With HSE03, we obtain for FeOCl (P2/c) (-1.5% uniaxial strain along [100], other dimensions held) a computed band gap Eg of 2.65 eV. When unstrained FeOCl (Pmmn) is measured, the band gap is 1.9 eV. With B3LYP, we obtain for SrPbZrTiO6 (Pm) a computed band gap Eg of 4.51 eV. Calculations on TaCrAlC (P-3m1) (at 20 GPa) with AM05 yield a computed band gap Eg of 0.00 eV. Calculations on half-Heusler ScNiBi (F-43m) (-0.8% biaxial strain in the (001) plane) with GW (G₀W₀@PBE) yield a computed band gap Eg of 0.47 eV. With LDA, we obtain for InGe2TaO6 (Fm-3m) a computed band gap Eg of 1.61 eV. Calculations on ordered Cd0.5Hg0.5Se0.5Te0.5 (R3m) (+1% uniaxial strain along [0001], other dimensions held) with PBEsol yield a computed band gap Eg of 0.00 eV. With PBE, we obtain for Pt3NiTi2Si2 (Pm) a computed band gap Eg of 0.00 eV. With AM05, we obtain for NiMn2SnO6 (R3) (remark: not the ground state) a computed band gap Eg of 0.00 eV. With WC, we obtain for ordered InP0.5As0.5 (P3m1) a computed band gap Eg of 0.00 eV. Calculations on ordered In0.5Ga0.5N (Cm) (-1.5% uniaxial strain along [100]) with HSE06@PBE yield a computed band gap Eg of 1.27 eV. In experiments on In0.5Ga0.5N (alloy, wurtzite, P63mc), the band gap is 1.75 eV (film, 295 K, optical absorption). Calculations on an isolated sheet of ordered Sn0.5Ge0.5Bi2Te4 (+3% uniaxial strain in its plane, at right angles to a shortest lattice vector) with HSE06@PBE yield a computed band gap Eg of 0.83 eV. Calculations on Ti3Ta2Nb3C4 (P3m1) with r2SCAN yield a computed band gap Eg of 0.00 eV. Calculations on cubic Mg2Ge with AM05 yield a computed band gap Eg of 0.44 eV. Experiment gives it a band gap of 0.54 eV (antifluorite, 298 K). Calculations on ordered Ga0.5Al0.5N (P3m1) with GW (G₀W₀@PBE) yield a computed band gap Eg of 4.06 eV. With LDA, we obtain for ordered W0.5Mo0.5Te2 (P-3m1) (+2% uniaxial strain along [0001]) a computed band gap Eg of 0.72 eV. Calculations on Sr2ZrSnO6 (P4mm) with HSE06@PBE yield a computed band gap Eg of 4.42 eV. Calculations on damiaoite (PtIn2) (+2% biaxial strain in the (001) plane, other dimensions held) with PBEsol yield a computed band gap Eg of 0.00 eV. Calculations on HfSSe (P2/m) (+2.25% biaxial strain in the (100) plane) with GW (G₀W₀@LDA) yield a computed band gap Eg of 1.15 eV. With HSEsol, we obtain for CdHgSSe (R3m) (+1.6% uniaxial strain along [0001]) a computed band gap Eg of 0.64 eV. Calculations on Hf4Zr3C3N4 (I4mm) with PBE yield a computed band gap Eg of 0.00 eV. Calculations on H-LaBO3 (P21/m) with PBE yield a computed band gap Eg of 4.09 eV. With B3LYP, we obtain for HfZrO4 (P-4m2) a computed band gap Eg of 6.21 eV. Calculations on Hf3VAlSi3 (Pm) with LDA yield a computed band gap Eg of 0.00 eV. With r2SCAN, we obtain for ordered GaP0.5As0.5 (P-4m2) (-0.5% biaxial strain in the (100) plane) a computed band gap Eg of 1.59 eV. Experimentally, unstrained GaP0.5As0.5 (alloy, F-43m) has a band gap of 2.0 eV (300 K).